Calculations on P63/mmc WSe2(0001) on R-3m Ba3As2O8(0001) with r2SCAN+rVV10 yield an ideal work of separation of 0.323 J m-2, a shortest interatomic distance across the interface of 3.59 Å and an interfacial dipole energy of 0.315 eV.

With dielectric-dependent PBE0, we obtain for a film of amorphous beryllium titanate on gallium nitride (remark: a learned potential made the glass) a theoretical forbidden gap width of the dielectric of 5.20 eV.

With r2SCAN+rVV10 with HSE06 band edges, we obtain for monolayer HfSe2 on TaS2 (remark: this method failed a lab check: a barrier's change between two contacts, against spectra) an electron Schottky barrier of 1.11 eV and a hole Schottky barrier of 0.0253 eV.

With r2SCAN+rVV10, we obtain for monoclinic Ta<sub>5</sub>N<sub>8</sub>F (C2/m) (partner: Cu(001)) a work of adhesion to Cu(001) (r2SCAN+rVV10) of 0.41 J m-2, a wetting ratio W<sub>ad</sub>/2γ with Cu(001) (r²SCAN+rVV10) of 0.10 and an interface energy with Cu(001) (r2SCAN+rVV10) of 2.19 J m-2.

With PBEsol, we obtain for trigonal Sc<sub>6</sub>CN<sub>2</sub> (P-31m) a net magnetic moment μ of 0.00 μB per atom.

Calculations on the Pca2<sub>1</sub> hafnium oxide (100)/Pca2<sub>1</sub> zirconia(100) heterojunction with r2SCAN+rVV10 with HSE06 band edges yield a valence band offset (HfO<sub>2</sub> relative to ZrO<sub>2</sub>) of -0.102 eV and a conduction band offset (HfO<sub>2</sub> relative to ZrO<sub>2</sub>) of 0.438 eV.

Calculations on 1L-In2Se3-oct/1L-gallium(II) sulfide with HSE06 with r2SCAN's spin-orbit shift yield a theoretical E<sub>g</sub>(GaS) of 3.30 eV and a theoretical E<sub>g</sub>(In<sub>2</sub>Se<sub>3</sub>-oct) of 1.50 eV.

Calculations on Fd-3m YRh2(110) on F-43m ZnS(110) with r2SCAN+rVV10 yield a shortest interatomic distance across the interface of 2.29 Å and an interfacial dipole energy of -0.815 eV.

Calculations on tetragonal Be<sub>3</sub>Ga<sub>8</sub>GeSi<sub>2</sub>B<sub>2</sub>As<sub>16</sub> (P-4) with r2SCAN yield an average volume per atom of 20.1 Å³ per atom.

Calculations on a film of I4<sub>1</sub>/amd dimolybdenum nitride (001) on P4<sub>2</sub>/mnm germanium dioxide (100) with r2SCAN+rVV10 (remark: this method failed a lab check: work of separation) yield an ideal work of separation of 2.24 J m-2.

Calculations on the (101) surface of NiTi2Te4 (C2/m) with r2SCAN yield a WF of 4.62 eV.

With r2SCAN+rVV10, we obtain for a film of Cmcm YGe(001) on Fm-3m potassium sulfide (110) (remark: this method failed a lab check: work of separation) an ideal work of separation of 0.906 J m-2.

With r2SCAN+rVV10, we obtain for a film of Fm-3m barium fluoride (110) on I-42m Cu<sub>2</sub>CdGeTe<sub>4</sub>(110) an ideal work of separation of 0.453 J m-2, a shortest interatomic distance across the interface of 2.00 Å and an interfacial dipole energy of -1.49 eV.

Calculations on P6<sub>3</sub>/mmc cadmium(0001) on top of P6<sub>3</sub>mc aluminum nitride (10-10) with r2SCAN+rVV10 with HSE06 band edges (remark: this method failed a lab check: a barrier's change between two metals on one substrate) yield an electron Schottky barrier of 2.73 eV and a hole Schottky barrier of 2.92 eV.

Calculations on a film of Fm-3m gold(111) on P2/c nickel tungstate (010) with r2SCAN+rVV10 yield a shortest interatomic distance across the interface of 2.59 Å and an interfacial dipole energy of 0.145 eV.

With r2SCAN+rVV10, we obtain for a film of Fm-3m mercuric fluoride (110) on Pnma calcium stannate (010), lattice match 4 an ideal work of separation of 1.73 J m-2, a shortest interatomic distance across the interface of 2.02 Å and an interfacial dipole energy of -0.0761 eV.

With r2SCAN+rVV10, we obtain for a film of Pn-3m cuprous oxide (110) on P4/mmm potassium tetrachloropalladate(II) (201) an ideal work of separation of 0.637 J m-2, a shortest interatomic distance across the interface of 2.13 Å and an interfacial dipole energy of 0.224 eV.

With r2SCAN+rVV10, we obtain for a film of Pnma calcium titanate (010) on I4<sub>1</sub>/amd indium sulfide (001) an ideal work of separation of 1.11 J m-2, a shortest interatomic distance across the interface of 2.20 Å and an interfacial dipole energy of -2.47 eV.

Calculations on P-3m1 PdTe2(0001) on P4mm PbTiO3(100) with r2SCAN+rVV10 (remark: this method failed a lab check: work of separation) yield an ideal work of separation of 0.421 J m-2.

Calculations on bilayer TeO<sub>2</sub> with r2SCAN+rVV10 (remark: this method failed a lab check: normal stiffness) yield an interfacial normal stiffness of 96.6 GPa/nm.

With r2SCAN+rVV10 with HSE06 band edges, we obtain for C2/c BiO2(100) on P-31m BaSb2O6(10-12) a valence band offset (BiO<sub>2</sub> relative to BaSb<sub>2</sub>O<sub>6</sub>) of 0.560 eV and a conduction band offset (BiO<sub>2</sub> relative to BaSb<sub>2</sub>O<sub>6</sub>) of -2.00 eV.

Calculations on the (021) surface of ZrNi2Be3 (Cmmm) (no spin) with r2SCAN yield a WF of 4.46 eV.

Calculations on Fm-3m KCl(100) on P4/nmm NaMgAs(001) with r2SCAN+rVV10 with HSE06 band edges yield a valence band offset (KCl relative to NaMgAs) of -3.80 eV and a conduction band offset (KCl relative to NaMgAs) of 1.03 eV.

Calculations on gupeiite (triiron silicide) with r2SCAN yield an average volume per atom of 11.1 Å³ per atom. In the lab, it shows a volume of 11.24 Å³/atom (diffraction).